formula; symmetry; system; experiment; functional; remark; result
Co2Ir3Ru2; C2/m, monoclinic; (1 0 0)-oriented surface, 8.7 Å film; -; vdW-DF-cx; -; work function 4.72 eV
MnB2TiO6; R-3, rhombohedral; point defect Al_B, 25% Al; -; HSE06 hybrid DFT; -; "lattice parameter a 4.785 Å; c lattice constant 14.93 Å; average distance from the dopant site to its 3 nearest neighbors 1.799 Å; change in average atomic volume 3.239 %"
SrLa2AlO; P2/m; Cl substituting for O, 1 in 6; -; HSE06 hybrid DFT; -; energy of substitution 3.67 eV
ScGe2TaO8; I-4m2, tetragonal; point defect Cl_O (site 1 of 2), 1 in 32; -; MACE-MPA-0 (machine-learned potential); -; energy of substitution 2.97 eV
KCsSiH6; F-43m, cubic; -; -; DFT (PBEsol); -; V/N 14.7 Å3/atom
Cs2MnBr6; Fm-3m; Nb substituting for Mn, 1 in 4; -; PBEsol+DMFT; -; "long-time d-shell moment in the paramagnet (maximum over sites) 3.522 Bohr magnetons; maximum equal-time d-shell moment 3.709 Bohr magnetons"
Sc6RhAs2; P31m; Ti substituting for Sc (12-fold site), 1 in 18; -; HSE06 hybrid DFT; -; near-Fermi-level density of states (DOS, window half-width ≈ 0.4 eV) 0.653 states/eV per atom
Hg2Zn5S6Te; R3m; F substituting for S (site 2 of 6), 1 in 18; -; r2SCAN+D3(BJ)-ATM; doubtful; "net spin magnetic moment per cell 0.425 Bohr magnetons; maximum local spin moment 0.033 Bohr magnetons"
Fe2Co3PdPt; Cm; -; -; DFT (PBEsol); -; formation energy 0.01 eV per atom
Sb4SSeTe4; Cm; sheet, 2 layers; -; LAK; doubtful; CBM depth below vacuum 3.88 eV
CTAS (Ca3Al3Si2TaO14); -; neutral point defect Vac_Ca, 46-atom cell; -; PBEsol+SOC; -; "net spin magnetic moment per cell 1.996 Bohr magnetons; maximum local spin moment 0.367 Bohr magnetons; maximum on-site orbital magnetic moment (absolute value) 0.004 Bohr magnetons"
Mn2La2CGe2; C2/m, monoclinic; -; -; HSE06 hybrid DFT; -; calculated VBM–CBM gap 0.00 eV
TiCaN2; Pmmn, orthorhombic; (1 0 0)-oriented surface, 3.6 Å film; -; r2SCAN meta-GGA; -; surface formation energy 1.19 J/m2
AlMo2; P-3m1, trigonal; (10-11)-oriented surface, 4.4 Å film; -; HSE06 hybrid DFT; doubtful: it includes the strain energy of another functional's geometry; surface formation energy 2.56 J/m2
Mn6BSi2; P-62m, hexagonal; -; -; MACE-MPA-0 (machine-learned potential); -; "G_VRH 92.51 GPa; Young's modulus (Voigt–Reuss–Hill average) 227.7 GPa; elastic stiffness coefficient c11 245.4 GPa; elastic stiffness coefficient c12 87.83 GPa; elastic stiffness coefficient c13 101.9 GPa; elastic stiffness coefficient c33 196.9 GPa"
Co3SrB2; P6/mmm, hexagonal; -; -; r2SCAN meta-GGA; -; "lattice parameter a 5.285 Å; c lattice constant 2.758 Å"
V5Ba5O14; P-3m1, trigonal; point defect Rh_V (site 1 of 3), 1 in 5; -; r2SCAN meta-GGA; -; "near-Fermi-level density of states (DOS, window half-width ≈ 0.4 eV) 0.222 states/eV per atom; electron spin polarization in an energy window around EF 96.45 %; net spin magnetic moment per cell 5 Bohr magnetons; maximum local spin moment 1.671 Bohr magnetons"
Zr5Te2S2; C2/m; -; -; PET-OMat-S (machine-learned potential); -; "polycrystalline transverse sound velocity 2.488 km s⁻¹; elastic Debye temperature θD 291.2 K"
Ga3ZnCo4; R-3m, rhombohedral; (11-20)-oriented surface, 10.0 Å film; -; DFT-LDA; -; near-Fermi-level density of states (DOS, window half-width ≈ 0.2 eV) 0.840 states/eV per atom
AlCu2Rh2Nb3; Pmm2, orthorhombic; -; -; mBEEF; -; near-Fermi-level density of states (DOS, window half-width ≈ 0.4 eV) 0.700 states/eV per atom
MnTiSb; P4/nmm, tetragonal; (1 0 0)-oriented surface, 6.1 Å film; -; BLYP; doubtful; work function 3.32 eV
BaCdBiF; P4/nmm; (100) surface, 6.9 Å film; -; HISS+SOC; -; ionization energy 3.07 eV
GaTi2; Cmcm, orthorhombic; point defect Hf_Ti (next to 6 Ga and 6 Ti), 6.25% Hf; -; r2SCAN meta-GGA; -; near-Fermi-level density of states (DOS, window half-width ≈ 0.4 eV) 0.920 states/eV per atom
VMg2I6; C2/m, monoclinic; two-dimensional crystal, 2 layers; -; DFT-LDA; doubtful; orientationally averaged effective hole mass (harmonic average) 5.252 mₑ
Ba2Cu2Cd2S5; C2/m; Ni substituting for Cu, 1 in 6; -; optB88-vdW; doubtful: it includes the strain energy of another functional's geometry; energy of substitution 0.56 eV
Pb4SSe2Te; R3m, rhombohedral; -; -; r2SCAN meta-GGA; -; calculated Eg^dir 0.790 eV
beta-bismuth orthotantalate; -; point defect Ga_Ta (site 1 of 2), 1 in 4; undoped BiTaO4 (P-1): band gap 2.77 eV (powder, UV-visible diffuse reflectance); GW (G0W0@HSE06); -; "calculated widest DOS gap near the Fermi level EF 2.385 eV; calculated gap between the highest occupied and lowest unoccupied levels 1.642 eV"
fcc plutonium(II) hydride; -; -; -; MVS; not the ground state; "near-Fermi-level density of states (DOS, window half-width ≈ 0.4 eV) 1.047 states/eV per atom; electron spin polarization in an energy window around EF 74.23 %; maximum local spin moment 5.048 Bohr magnetons"
AlFeGe; P4/nmm, tetragonal; point defect Ga_Al, 1 in 8; -; HISS; -; near-Fermi-level density of states (DOS, window half-width ≈ 0.4 eV) 0.301 states/eV per atom
KIBr2; R-3m, rhombohedral; -; -; vdW-DF-cx; -; orientationally averaged effective hole mass (harmonic average) 2.060 mₑ
RuB2; Pmmn; Li substituting for Ru, 1 in 8; -; r2SCAN+D3(BJ); -; energy of substitution 2.24 eV
CaCo2Si2N; I4/mmm; B substituting for N, 1 in 5; -; r2SCAN meta-GGA; -; energy of substitution 3.34 eV